formula & symmetry & system & functional & remark & V/N [Å3/atom] & experiment \\
\hline
rhombohedral thallous oxide & R-3m & - & LDA & - & 21.5 & volume = 22.51 Å³/atom (diffraction) \\
InNbP2O8 & C2/m & at 9 GPa & r²SCAN+rVV10 & doubtful: it relaxed to a cell whose proportions differ from the given one's by over 8% & 11.2 & - \\
bcc niobium metal & - & +1.6% biaxial strain in the (110) plane & MACE-MPA-0 (machine-learned potential) & - & 18.3 & unstrained Nb (Im-3m): volume = 17.98 Å³/atom (diffraction) \\
monoclinic WCl$_{3}$Br & C2/m & at 2 GPa & vdW-DF-C09 & - & 21.6 & - \\
trigonal Hf$_{2}$S$_{3}$Te & P3m1 & - & LDA & - & 22.8 & - \\
BaPdC2O6 & R-3m & - & PBEsol & - & 12.7 & - \\
tetragonal AgAl$_{3}$Bi$_{2}$Se$_{2}$ & P-4m2 & - & PET-OMat-S (machine-learned potential) & - & 29.4 & - \\
tetragonal Fe$_{3}$GaAl$_{2}$ & P4/mmm & - & r2SCAN & doubtful: it relaxed to a cell whose proportions differ from the given one's by over 8% & 12.6 & - \\
La2O3 & Pnma & -0.5% biaxial strain in the (100) plane & PBEsol & - & 15.3 & unstrained La2O3 (Ia-3): volume = 18.62 Å³/atom (diffraction) \\
tetragonal Ni$_{5}$SnSb & P4/mmm & - & PBEsol & - & 13.7 & - \\
monoclinic PtNb$_{2}$S$_{4}$Se$_{2}$ & C2/m & +2.4% biaxial strain in the (010) plane & rVV10 & - & 21.8 & - \\
tetragonal Ba$_{2}$Au$_{5}$Sb$_{2}$As & P-4m2 & - & MACE-MPA-0 (machine-learned potential) & - & 27.2 & - \\
C4H5NO4S & P-1 & +4.5% biaxial strain in the (001) plane & r²SCAN+D3(BJ) & - & 10.3 & unstrained C4H5NO4S (P-1): volume = 10.29 Å³/atom (150 K, diffraction) \\
monoclinic PdIn & C2/m & - & PBEsol & - & 18.3 & - \\
Rh8Ge & I4/mmm & +3% biaxial strain in the (110) plane & CHGNet 0.3.0 (machine-learned potential) & - & 14.4 & - \\
rhombohedral Ge$_{3}$AsO$_{4}$F$_{3}$ & R3 & - & MACE-MPA-0 (machine-learned potential) & - & 18.6 & - \\
monoclinic PdPt$_{2}$Ni$_{8}$ & C2/m & - & SevenNet-0 (machine-learned potential) & - & 12.2 & - \\
tetragonal Pt$_{4}$Cu$_{3}$Al & I4/mmm & -1% biaxial strain in the (001) plane & PBEsol & - & 13.4 & - \\
tetragonal MnNi$_{2}$Ga & P4/mmm & - & LDA & - & 11.3 & - \\
orthorhombic ruthenium monophosphide & Immm & - & r2SCAN & - & 13.6 & - \\
tetragonal La$_{2}$NiSnO$_{6}$ & P4/mmm & - & r2SCAN & - & 12.8 & - \\
tetragonal Cu$_{8}$SnGe & P422 & - & PET-OMat-S (machine-learned potential) & - & 14.5 & - \\
orthorhombic Co$_{6}$Ge$_{5}$Al & Cmmm & - & r2SCAN & - & 11.9 & - \\
LaLuAsBi & R3m & +1.5% biaxial strain in the (0001) plane & PBEsol & - & 28.8 & - \\
InN & P42/mnm & - & PBEsol & - & 16.1 & InN (P63mc): volume = 15.39 Å³/atom (diffraction) \\
tetragonal HfZr$_{4}$Zn$_{5}$ & P4/mmm & +0.8% uniaxial strain along [100] & r2SCAN & - & 18.2 & - \\
triclinic CuAgP$_{2}$O$_{4}$ & P1 & - & r2SCAN & - & 14.8 & - \\
FeGe2 & I4/mcm & +1.5% uniaxial strain along [001] & LAK & - & 15.6 & - \\
triclinic C$_{14}$N$_{2}$H$_{6}$SeS & P1 & at 4.5 GPa & r²SCAN+D3(BJ) & - & 9.3 & - \\
hexagonal Zr$_{6}$GeBi$_{2}$ & P-62m & P-62m order with 42% unlike pairs & PBEsol & - & 22.2 & - \\
Ti6MoFe & I4/mmm & +1.5% uniaxial strain along [001] & PBEsol & - & 15.4 & - \\
tetragonal AuCu$_{2}$Li & I-4m2 & - & WC & - & 13.0 & - \\